Calculated properties

Na2TaNbO6 [Amm2] | r²SCAN+rVV10 (remark: doubtful: it includes the strain energy of another functional's geometry) | formation energy -2.80 eV per atom
c-boron nitride, ε_biax = +2% in the (001) plane | GFN1-xTB (tight binding) | calculated smallest direct gap 9.247 eV; vs lab value: BN (hexagonal (layered), P63/mmc): smallest direct gap 6.42 eV (film, 300 K, photocurrent excitation spectroscopy)